DFT results

formula & space group & system & experiment & theory & result \\
\hline
Mn$_{5}$Ni$_{6}$Si & Immm, No. 71 & - & - & r2SCAN & net spin moment 1.9 μ_B/atom \\
Ba$_{2}$Li$_{2}$HfS$_{5}$ & C2/m, No. 12 & - & - & PBEsol & G$_{VRH}$ 26.82 GPa; VRH Young's modulus 67.38 GPa; Poisson's ratio (Voigt–Reuss–Hill average) 0.256; longitudinal sound speed in the polycrystalline material 4.200 km/s; transverse elastic wave velocity in the polycrystal 2.405 km/s \\
C16H4F6P2Se2 & P-1 & - & - & HSE06+D3(BJ) & lowest zone-centre optic mode frequency (negative when imaginary) 29.24 cm⁻¹ \\
Ta$_{2}$WMo$_{6}$ & C2/m, No. 12 & uniaxial strain ε = -2% along [001] & - & PBEsol & atomic volume 16 Å^3/atom \\
LaNiRuSn$_{2}$ & P4/nmm, No. 129 & - & - & PBEsol & density of states within about 0.2 eV of the Fermi energy 0.578 states/eV per atom \\
Rh$_{2}$MnGa & Fm$\bar{3}$m, No. 225 & - & - & AM05 & density of states within about 0.2 eV of the Fermi energy 0.659 states/eV per atom; mean carrier speed at the Fermi energy 2.171 10⁵ m/s; spin polarization near the Fermi level 86.42 %; largest on-site spin moment 3.365 μ_B \\
LaInTeSe & Pm & - & - & HSE06 & atomic volume 29 Å^3/atom \\
L10 FePt & P4/mmm, No. 123 & at p = 8 GPa & FePt (P4/mmm) at ambient pressure: net moment 1.7 μB/atom & HSE03 & net spin moment 1.8 μ_B/atom \\
CuCr$_{5}$Se$_{8}$ & F$\bar{4}$3m, No. 216 & biaxial ε$_{∥}$ = +1.2%, (001) plane & - & HSE06 & calculated bandgap 0.0 eV \\
antiperovskite Ba$_{3}$SnO & Pm$\bar{3}$m, No. 221 & +3% [001] uniaxial strain, lateral dimensions fixed & - & WC & lowest zone-centre optic mode frequency (negative when imaginary) 41.47 cm⁻¹ \\
Sc$_{3}$IrGaAl$_{2}$SnGe & Ima2, No. 46 & - & - & HSE06 & calculated bandgap 0.0 eV \\
Rb$_{2}$TlPO$_{4}$ & Imm2, No. 44 & using the K$_{2}$TlPO$_{4}$ cell parameters & - & GW (G₀W₀@r2SCAN) & calculated bandgap 5.9 eV \\
FeNi2Au & R-3m & - & - & vdW-DF-cx & density of states within about 0.2 eV of the Fermi energy 0.901 states/eV per atom; mean carrier speed at the Fermi energy 3.674 10⁵ m/s; spin polarization near the Fermi level -63.00 %; largest on-site spin moment 2.679 μ_B \\
In$_{2}$TeS$_{4}$ & C2/m, No. 12 & - & - & MN12-SX & calculated bandgap 1.6 eV \\
TiRe$_{3}$S$_{4}$Se$_{4}$ & P3m1, No. 156 & - & - & HSE06+D3(BJ) & ΔH$_{f}$ -0.5 eV/atom \\
CsRb3Gd4Te8 & R-3m & - & - & r2SCAN & electron effective mass m* 0.49 m_0 \\